Simulation summary

When NbWN2Cl2 in Cm is calculated with PBE+D3(BJ), the electronic density of states near the Fermi level (within about 0.2 eV) is 0.303 states/eV per atom.
When CuLi2As in Fm-3m (cell parameters taken from Li2NaAs) is calculated with r2SCAN+D3(BJ), the electronic density of states near the Fermi level (within about 0.2 eV) is 0.302 states/eV per atom and the mean carrier speed at the Fermi energy is 4.951 10⁵ m/s.
When NbTi9 in P-6m2 is calculated with PBEsol, the electronic density of states near the Fermi level (within about 0.2 eV) is 1.242 states/eV per atom.
We ran r2SCAN on CoRuGeSi in P4mm (-2% biaxial strain in the (110) plane) and found that its electronic density of states near the Fermi level (within about 0.2 eV) is 0.562 states/eV per atom, its mean carrier speed at the Fermi energy is 2.792 10⁵ m/s, its E_strain is 14.92 meV per atom and its average in-plane normal stress (+ tensile, − compressive) is -9.720 GPa.
When ZnMnTe2 in R-3m is calculated with PBEsol, the electronic density of states near the Fermi level (within about 0.2 eV) is 0.512 states/eV per atom, the mean carrier speed at the Fermi energy is 4.879 10⁵ m/s, the near-EF spin polarization is -4.37 % and the highest spin moment of any atom is 3.601 μB.
We ran r2SCAN on NiAs-type CrSb (P = 5 GPa) and found that its electronic density of states near the Fermi level (within about 0.2 eV) is 0.442 states/eV per atom, its near-EF spin polarization is 71.81 % and its highest spin moment of any atom is 3.162 μB. As measured, CrSb (P63/mmc) at ambient pressure has an ordered moment of 2.7 μB (for Cr, 298 K, neutron diffraction).
We ran PBEsol on Al2NiTi in Fm-3m and found that its electronic density of states near the Fermi level (within about 0.2 eV) is 1.058 states/eV per atom, its mean carrier speed at the Fermi energy is 2.024 10⁵ m/s and its highest spin moment of any atom is 0.000 μB.
We ran LAK on TiZrN in Pmn2_1 and found that its electronic density of states near the Fermi level (within about 0.2 eV) is 0.431 states/eV per atom.
We ran PBE on ZrZn2Al in P4/mmm (on the lattice of ZrZn2Ga) and found that its electronic density of states near the Fermi level (within about 0.2 eV) is 0.318 states/eV per atom, its mean carrier speed at the Fermi energy is 6.142 10⁵ m/s, its Voigt–Reuss–Hill shear modulus is 67.41 GPa, its VRH-averaged elastic modulus E is 165.0 GPa, its elastic modulus C11 is 175.9 GPa and its elastic modulus C12 is 75.21 GPa.
We ran LDA on AlB2-type ZrB2 in P6/mmm (+3.6% uniaxial strain along [11-20], other dimensions held) and found that its electronic density of states near the Fermi level (within about 0.2 eV) is 0.109 states/eV per atom.
When PbZrTe3 in P63/mmc is calculated with PW91 (remark: doubtful), the electronic density of states near the Fermi level (within about 0.2 eV) is 0.433 states/eV per atom.
We ran PBEsol on FeV in Pm-3m (cell parameters taken from VRu) (remark: doubtful) and found that its electronic density of states near the Fermi level (within about 0.2 eV) is 1.201 states/eV per atom, its mean carrier speed at the Fermi energy is 2.985 10⁵ m/s, its near-EF spin polarization is 50.07 %, its Voigt–Reuss–Hill shear modulus is 56.09 GPa, its VRH-averaged elastic modulus E is 140.0 GPa and its elastic modulus C11 is 168.8 GPa. Measurements on unstrained FeV (Pm-3m) find a shear modulus of 65.6 GPa (ultrasonic pulse-echo).
When ordered Ta0.5Nb0.5C in P-3m1 is calculated with PW91, the electronic density of states near the Fermi level (within about 0.2 eV) is 0.210 states/eV per atom.
We ran PBE on W7Nb in P-4m2 (+1.6% uniaxial strain along [100]) (remark: doubtful) and found that its electronic density of states near the Fermi level (within about 0.2 eV) is 0.451 states/eV per atom.
When RuNiGe2 in Pmc21 is calculated with r2SCAN (remark: doubtful), the electronic density of states near the Fermi level (within about 0.2 eV) is 0.157 states/eV per atom.
We ran LDA on Al4CuNi2Co in Pmmm (uniaxial [001] strain of +1.5%) and found that its electronic density of states near the Fermi level (within about 0.2 eV) is 0.475 states/eV per atom.
When NiPdPt2Ge4 in Pm (P = 1.5 GPa) is calculated with optB88-vdW, the electronic density of states near the Fermi level (within about 0.2 eV) is 0.309 states/eV per atom.
When TaRu3 in Pm-3m is calculated with PBEsol, the electronic density of states near the Fermi level (within about 0.2 eV) is 1.152 states/eV per atom and the mean carrier speed at the Fermi energy is 4.675 10⁵ m/s.
We ran LDA+SOC on rock-salt InN in Fm-3m (+1.6% biaxial strain in the (001) plane) (remark: doubtful) and found that its electronic density of states near the Fermi level (within about 0.2 eV) is 0.018 states/eV per atom.
When ordered W0.25Mo0.75 in P2/m is calculated with PBEsol, the electronic density of states near the Fermi level (within about 0.2 eV) is 0.566 states/eV per atom and the mean carrier speed at the Fermi energy is 7.197 10⁵ m/s.
When Ta5CN4 in R-3m is calculated with PBEsol, the electronic density of states near the Fermi level (within about 0.2 eV) is 0.373 states/eV per atom.
We ran PBEsol on Cu in Fm-3m and found that its electronic density of states near the Fermi level (within about 0.2 eV) is 0.296 states/eV per atom, its mean carrier speed at the Fermi energy is 10.99 10⁵ m/s and its m.p. is 1407 K. When Cu (Fm-3m) is measured, the melting point is 1083 °C, or 1356 K (fcc, in vacuum).
We ran LDA (VWN) on ZrTe2 in P-3m1 and found that its electronic density of states near the Fermi level (within about 0.2 eV) is 0.343 states/eV per atom and its mean carrier speed at the Fermi energy is 5.347 10⁵ m/s.
We ran r2SCAN on Ga2AgHf in P4/mmm (biaxial ε∥ = +3%, (001) plane) (remark: doubtful) and found that its electronic density of states near the Fermi level (within about 0.2 eV) is 0.312 states/eV per atom and its E_strain is 15.99 meV per atom.
When Ba2BiNbO6 in P4/mmm is calculated with LAK, the electronic density of states near the Fermi level (within about 0.2 eV) is 0.106 states/eV per atom.
We ran PBEsol on a sheet of FeCoTe2 (remark: doubtful) and found that its electronic density of states near the Fermi level (within about 0.2 eV) is 0.680 states/eV per atom.
When Ta2Nb3C2N3 in Amm2 is calculated with RPBE, the electronic density of states near the Fermi level (within about 0.2 eV) is 0.500 states/eV per atom.
When ordered Ge0.75Sn0.25 in R3m is calculated with PBEsol, the electronic density of states near the Fermi level (within about 0.2 eV) is 0.058 states/eV per atom.
We ran PBE on TaZr2C in P6_3/mmc and found that its electronic density of states near the Fermi level (within about 0.2 eV) is 0.911 states/eV per atom.
When ordered HgS0.5Te0.5 in P4/mmm is calculated with LDA, the electronic density of states near the Fermi level (within about 0.2 eV) is 0.417 states/eV per atom, the mean carrier speed at the Fermi energy is 6.887 10⁵ m/s and the energy difference ΔE with respect to the Pmmn phase is 60.02 meV per atom.
When CaBAs in C2/m (biaxial ε∥ = -3.6%, (001) plane) is calculated with r2SCAN, the electronic density of states near the Fermi level (within about 0.2 eV) is 0.603 states/eV per atom, the E_strain is 12.74 meV per atom and the average in-plane normal stress (+ tensile, − compressive) is -2.835 GPa.
We ran r2SCAN on Hf2GaLiO6 in P4/mmm (cell parameters taken from LiGaTi2O6) and found that its electronic density of states near the Fermi level (within about 0.2 eV) is 0.255 states/eV per atom.